{"formula": "HfTaSi2As2", "sg": "P4mm", "xc": "DFT-r2SCAN", "formation energy from the elements [eV atom⁻¹]": -0.7}
{"formula": "Sr₃GeO₅", "sg": "P4/ncc", "xc": "DFT-r2SCAN", "electron effective mass m* [mₑ]": 0.42}
{"formula": "indium sulfide", "sg": "P2₁/m", "xc": "DFT-r2SCAN", "dE_g/dP [meV/GPa]": 5.3, "calculated band gap volume deformation potential [eV]": -0.13, "bulk modulus [GPa]": 24.2, "measured": "In2S3 (I41/amd): bulk modulus = 63 GPa (powder, high-pressure X-ray diffraction); In2S3 (spinel, Fd-3m): pressure slope of the gap = 76 meV/GPa (298 K, indirect gap, optical absorption)"}
{"formula": "Sr₅In", "sg": "C2/m", "xc": "DFT-r2SCAN", "remark": "metallic, and in good metals electrons carry most of the heat", "bulk/shear modulus ratio": 1.48, "compressional wave velocity [km s⁻¹]": 2.97, "transverse speed of sound [km s⁻¹]": 1.77, "Debye sound velocity vD [km s⁻¹]": 1.96, "Debye temperature [K]": 160, "theoretical minimum κL [W/m-K]": 0.27}
{"formula": "WCrAsO", "sg": "P4/nmm", "xc": "DFT-r2SCAN", "formation energy from the elements [eV atom⁻¹]": -0.8}
{"formula": "Mg₈PdCu₂", "sg": "C2/m", "xc": "DFT-r2SCAN", "wavelength of the dip in R(λ) [nm]": 740, "minimum reflectance of the dip [%]": 73}
{"formula": "Al₂Po₃", "sg": "Imm2", "xc": "r2SCAN shifted to the HSE06 gap + spin-orbit coupling", "refractive index along the a axis at 589 nm": 3.51, "refractive index nb at 589 nm": 3.68, "refractive index nc at 589 nm": 3.52}
{"formula": "Pb₂NiTeO₆", "sg": "Fm-3m", "xc": "r2SCAN+U", "EFG Vzz (Pb) [×10²¹ V/m²]": -0.099, "Pb quadrupolar asymmetry parameter ηQ": 0.00, "EFG Vzz (Ni) [×10²¹ V/m²]": -0.112, "Ni quadrupolar asymmetry parameter ηQ": 0.00, "magnitude of the Ni quadrupole coupling constant [MHz]": 0.439, "highest nuclear quadrupole resonance frequency of nickel [MHz]": 0.220}